DFT results

Crystal; Symmetry; Theory; Volume per atom [Å3/atom]; measured
As2 Ce1 Ni2; I4/mmm; PBEsol; 16.1; -
In2O2ClBr; Pmm2; LDA; 19.6; -
SnGeSi4; P3m1; r2SCAN; 22.8; -
α-cristobalite SiO2; -; MACE-MPA-0 (machine-learned potential); 15.5; volume 14.35 Å³/atom (diffraction)
In2Al8P5Sb4As; Cm; r2SCAN; 25.0; -
As3 Ga1 In4 Sb2; Cm; PBEsol; 29.5; -
Hg3 S2 Se3 Te1 Zn3; P31m; PET-OMAD-S+D3(BJ) (machine-learned potential); 24.3; -
NbP; P-6m2; PET-MAD-S 1.6 (machine-learned potential); 16.0; -
Cd1 Hg1 S1 Te1; R3m; PET-OMAD-S (machine-learned potential); 29.6; -
Ag4 Al3 Ga1 O4 Se4; R3m; PBE+D3(BJ); 16.8; -
As2 Ga1 In1; Pmc21; PBE; 26.6; -
Y2ScInF12; I-42m; SevenNet-l3i5+D3(BJ) (machine-learned potential); 19.3; -